DFT results

Ga$_{2}$SeS, 2D sheet by DFT (PBE) -> lattice constant a 6.458 Å, height between the outermost atoms 4.921 Å
4H-Cu (P63/mmc), (0001) surface, 10.3 Å film by PW91 -> work function 4.84 eV [observed: Cu (phase not stated): work function = 4.48 eV (approximate, surface state affects value, photoelectric threshold)]
beta-gallium oxide(100) slab (C2/m, No. 12), t$_{film}$ = 6.1 Å by PBE+D3 -> electron affinity 5.01 eV [observed: electron affinity = 4 eV (single crystal, (100) face, photoemission spectroscopy)]
rock-salt TiN (Fm-3m) by DFT-LDA -> density of states within about 0.2 eV of the Fermi level 0.397 states/eV per atom, mean Fermi velocity 7.369 10⁵ m/s
LaSn2Pb (P4/mmm) by DFT (PBE) -> volume 29.0 Å³/atom
W2MoTeO12 (P1) by DFT (PBE) -> electron effective mass 0.76 m_e
BiSbSeTe$_{2}$ (C2/m, No. 12), 2D sheet, 2-layer stack by DFT-LDA -> ionization potential 4.99 eV
IrSi$_{2}$ (Fm-3m, No. 225), $\mathrm{N_{i}}$ (q = 0) defect, calculated in a cell of 48 atoms by optB88-vdW -> density of states within about 0.4 eV of the Fermi level 0.349 states/eV per atom
chalcopyrite GaInP$_{2}$(110) slab (I-42d, No. 122), t$_{film}$ = 8.0 Å by DFT (PBEsol) -> mean distance to the nearest neighbour 2.382 Å, distance between the film's outermost nuclei 6.654 Å, shortest distance between two atoms 2.313 Å
TaBiInSbO$_{8}$ (Cm, No. 8) by SevenNet-0+D3(BJ) (machine-learned potential) (remark: doubtful: the cell and its end members may not have kept one structure) -> energy of mixing from Bi2TaSbO8 and In2TaSbO8 in the Cm structure 16.62 meV/atom
orthorhombic silicon phosphide, 2D sheet, layer number N = 1 by LAK (remark: doubtful) -> electron effective mass 0.27 m_e
ZrHf$_{4}$S$_{10}$, $\mathrm{As_{S}}$ defect (site 3 of 3) in a sheet, 10% As doping by DFT (PBEsol) (remark: doubtful) -> net spin moment of the cell 0.199 μB, largest spin moment on one atom 0.047 μB
AuAg, slab model of the (101) surface, slab thickness ca. 10 Å, Miller indices {111} in the underlying cubic lattice, Fe substitution at the outermost Ag positions by DFT (PBE) -> magnetic moment 0.83 μB/atom
FeCr2O4 (Fd-3m) by DFT (PBE) (remark: doubtful) -> density of states within about 0.4 eV of the Fermi level 0.422 states/eV per atom, spin polarisation near the Fermi level 94.51 %
ZrNb2CN2 (Immm), (010) surface, 9.0 Å film by DFT (PBEsol) (remark: doubtful: the k-mesh, or the interpolation on it, may be too coarse) -> density of states within about 0.2 eV of the Fermi level 0.426 states/eV per atom
CuPt-ordered Ga$_{2}$AsSb(11-20) slab, t$_{film}$ = 10.4 Å by revPBE -> ionization potential 4.46 eV
wurtzite CdO (P63mc), (10-10) surface, 6.3 Å film by r2SCAN meta-GGA -> computed smallest direct gap 0.905 eV [observed: bulk CdO (Fm-3m): smallest direct gap = 2.2 eV]
2H-SnS2 (P-3m1), sheet, 2 layers by DFT-LDA -> hole mass (harmonic mean over directions) 0.435 m_e
tantalum hemicarbide, slab model of the (10-10) surface, roughly 8 Å in thickness, outermost Ta sites occupied by W by DFT (PBE) -> work function 4.04 eV
Ga2Al3P4As (R3m) by DFT (PBEsol) -> shear modulus (Hill average) 46.83 GPa, Young's modulus (Hill average) 118.3 GPa, elastic constant C11 155.1 GPa, elastic constant C12 52.46 GPa, elastic constant C13 42.56 GPa
Ge$_{2}$PBr (Pmn2$_{1}$, No. 31), 2D sheet, layer number N = 1 by HSE06@PBE -> ionization potential 5.72 eV
AlGa$_{4}$P$_{2}$As$_{3}$(11-20) slab (R3m, No. 160), t$_{film}$ = 5.9 Å by DFT (PBE) -> computed smallest direct gap 0.448 eV
Ti3NbN4 (R-3m), (11-20) surface, 6.0 Å film by DFT-LDA -> mean distance to the nearest neighbour 1.984 Å, distance between the film's outermost nuclei 4.452 Å, shortest distance between two atoms 1.919 Å
Ni$_{2}$Pd$_{3}$PtSi$_{3}$(010) slab (Amm2, No. 38), t$_{film}$ = 15.9 Å by DFT (PBEsol) -> work function 4.78 eV
cubic FeVSb(110) slab, t$_{film}$ = 6.1 Å by DFT-LDA -> work function 4.61 eV
zinc-blende cobalt mononitride(110) slab, t$_{film}$ = 9.0 Å by vdW-DF-cx -> work function 5.06 eV
titanium diselenide, 2D sheet by DFT (PBEsol) -> lattice constant a 3.461 Å, height between the outermost atoms 3.116 Å
Cd$_{2}$SSe (R-3m, No. 166) by DFT (PBE) (remark: doubtful) -> density of states within about 0.2 eV of the Fermi level 0.108 states/eV per atom
Al$_{2}$InSb$_{3}$ (Imm2, No. 44) by HSE06@PBE -> computed band gap 1.44 eV
hexagonal zinc sulfide(10-10) slab, t$_{film}$ = 13.3 Å by GLLB-SC -> computed band gap 3.79 eV [observed: bulk ZnS (2H, P63mc): band gap = 3.91 eV (2 K, gap at Gamma)]
TiSc$_{2}$SiO$_{7}$(010) slab (Cm, No. 8), t$_{film}$ = 13.0 Å by DFT (PBE) -> electron affinity 2.52 eV
SnGe$_{4}$SeTe$_{4}$ (Cm, No. 8), $\mathrm{Vac_{Te}}$ (q = 0) defect (site 4 of 4), relative to the pure elements, supercell of 30 atoms by DFT (PBEsol) (remark: doubtful: it includes the strain energy of another functional's geometry) -> formation energy 2.53 eV